Task: estimate the vdW-DF3-opt1 result for hexagonal RbIBr2 (P6_3/mmc).
Answer: calculated band gap 1.77 eV

Q: What does LDA (VWN) give for orthorhombic ordered YSc0.5Ga0.5N2 (Pmmm)?
A: The calculated smallest direct gap is 0.382 eV.

Task: estimate the r²SCAN result for trigonal NaCaLaBr6 (P3) (remark: without LO-TO splitting).
Answer: highest zone-center phonon 149 cm⁻¹

Q: What does M06-SX give for AuGaSe2 (R-3m)?
A: The calculated band gap is 1.01 eV.

Task: estimate the TASK result for tetragonal BeHgSi2P4 (I-4).
Answer: calculated smallest direct gap 2.198 eV

Task: estimate the r²SCAN result for zinc-blende InSb (F-43m) (+3.6% uniaxial strain along [110], other dimensions held).
Answer: energy relative to the unstrained cell 10.17 meV/atom and uniaxial stress, positive in tension 2.526 GPa

Q: What does r²SCAN give for fergusonite YNbO4 (remark: doubtful: two programs disagree under PBEsol)?
A: The calculated band gap is 4.11 eV.
When it is measured, the band gap is 4.56 eV (monoclinic fergusonite, powder, 300 K, diffuse reflectance).

Q: What does mBEEF give for orthorhombic Zr3InN (Pmmm)?
A: The volume is 18.5 Å³ per atom.

Q: What does r²SCAN give for triclinic CsLiSnBr5Cl (P1)?
A: The electron effective mass is 1.01 electron masses.

Q: What does r²SCAN+rVV10 give for trigonal Ge2As2S5 (P-3m1)?
A: The density is 4.220 g/cm³, the mean distance to the nearest neighbour is 2.574 Å, the lattice constant a is 3.684 Å, the lattice constant c is 15.24 Å and the mean distance from the As site to its 6 nearest neighbours is 2.607 Å.

Q: What does GAM give for CoNiFe (Imm2)?
A: The density of states within about 0.2 eV of the Fermi level is 1.128 states/eV per atom, the mean Fermi velocity is 2.466 10⁵ m/s, the spin polarisation near the Fermi level is -76.41 % and the largest spin moment on one atom is 2.836 μB.

Task: estimate the GGA-PBEsol result for tetragonal ordered Rb0.5K0.5MgAs (P4mm) (remark: without LO-TO splitting).
Answer: highest zone-center phonon 292 cm⁻¹

Task: estimate the PBEsol+D3(BJ) result for rhombohedral CsBiS2 (R3m).
Answer: hole mass (harmonic mean over directions) 1.235 m_e

Q: What does GGA-PBEsol give for cubic Cu5Ag (F-43m)?
A: The phonon-limited resistivity at 300 K is 5.4 μΩ cm.

Task: estimate the PET-MAD-S 1.6 (machine-learned potential) result for monoclinic ordered LiBS0.5TeSe0.5 (C2) (remark: without LO-TO splitting).
Answer: highest zone-center phonon 619 cm⁻¹

Q: What does HSE06 give for CoMo3 (Immm)?
A: The formation energy is 0.13 eV per atom.